With DFT (r2SCAN), we obtain for PdSnS (Pca21) a calculated band gap of 0.18 eV.

With DFT (r2SCAN), we obtain for Pb₂O₃ (R3̄, No. 148) a density of 8.61 g/cm³ and a cohesive energy of 3.91 eV/atom. In the lab, Pb2O3 (monoclinic, P21/c) shows a density of 9.95 g/cm³.

Calculations on PbMg₂SnO₆(0001) (R3, No. 146) with DFT (r2SCAN) yield a surface energy of 1.10 J/m².

With DFT (r2SCAN), we obtain for ZnPdSe₂ (P4₂/mmc, No. 131) a calculated band gap of 0.29 eV.

Calculations on CeBiMg₂Mo₆O₂₄ (P2₁, No. 4) with DFT (r2SCAN) (remark: the magnetic order is undecided) yield a largest atomic moment of 0.12 μB and a magnetisation of 0.02 T.

With r2SCAN+rVV10, we obtain for CdZn₃As₂Cl₂ (Pmc2₁, No. 26) a bulk modulus of 37 GPa.

Calculations on MgSc₈(SH)₆Se₂S₈ (C2, No. 5) with DFT (r2SCAN) yield a density of 2.59 g/cm³, an energy above competing phases of 51 meV/atom and a cohesive energy of 4.54 eV/atom.

Calculations on TiWB₃(101) (Cmcm, No. 63) with DFT (r2SCAN) yield a work function of 4.47 eV.

Calculations on Al2S3 (R-3c) with DFT (r2SCAN) yield a volume of 17.2 Å³ per atom.

Calculations on Na4LiCu5O6F2 (P21/m) with DFT (r2SCAN) (remark: the magnetic order is undecided) yield a largest atomic moment of 0.59 μB, a magnetisation of 0.00 T, a size of the spin polarisation at Fermi level of 0.00 % and a lead of parallel spins over the best other order of -1 meV per magnetic atom.

With hybrid DFT (HSE06), we obtain for lambda-Ta₂O₅ a calculated least direct gap of 3.75 eV. In the lab, Ta2O5 (Amm2) shows a band gap of 4.0 eV (powder, diffuse reflectance).

With DFT (r2SCAN), we obtain for Sr₄Bi₂O₉ (P2₁/c, No. 14) a volume of 15.4 Å³ per atom.

Calculations on alpha-GaPO4 (P3121) with hybrid DFT (HSE06) yield a net magnetic moment of 0.00 μB per atom.

Calculations on YTi5Pt5AuSnGe5 (Pmm2) with DFT (r2SCAN) yield a density of 9.78 g/cm³, an energy above competing phases of 73 meV/atom and a cohesive energy of 5.46 eV/atom.

Calculations on CaMnSiH (P4/nmm) with DFT (r2SCAN) yield a density of 3.28 g/cm³, a cohesive energy of 3.54 eV/atom and a states at Fermi level of 0.239 per eV per atom.

With r2SCAN+rVV10, we obtain for Na2C2O4 (P21/c) a volume of 11.4 Å³ per atom. Experimentally, it has a volume of 11.71 Å³/atom (140 K, diffraction).

Calculations on FePd₃ (P4/mmm, No. 123) with DFT (r2SCAN) (remark: the magnetic order is undecided) yield a net magnetic moment of 0.00 μB per atom. Measurements on FePd3 (Pm-3m) find a saturation moment per atom of 1.09 μB (experimental moment per formula unit).

With PBE0, we obtain for Ca₂₄CuMg₇O₃₂ (Fmmm, No. 69) a volume of 12.7 Å³ per atom.

Calculations on orthorhombic GdAlO₃ with HSE06, on the structure from r2SCAN, of the electrons alone, at long wavelengths yield a birefringence of 0.028 and a refractive index of 1.982.

Calculations on Pb₂La₂O₇(211) (Fd3̄m, No. 227) (against: TiO2) with r2SCAN+rVV10 yield a semilocal ionisation energy of 5.58 eV and a semilocal electron affinity of 4.12 eV.

With r2SCAN+rVV10, we obtain for the (001) surface of C12As4N12BrF31 (P1) a surface energy of 0.08 J/m².

With DFT (r2SCAN), we obtain for AuScW₂N₄ (R3̄m, No. 166) a volume of 11.3 Å³ per atom.

With DFT (r2SCAN), we obtain for ScAg₃Hg₂(201̄) (P2₁/m, No. 11) a surface energy of 0.93 J/m².

With DFT (r2SCAN), we obtain for LuPa₃N₄(111) (P4/nmm, No. 129) a surface energy of 1.83 J/m².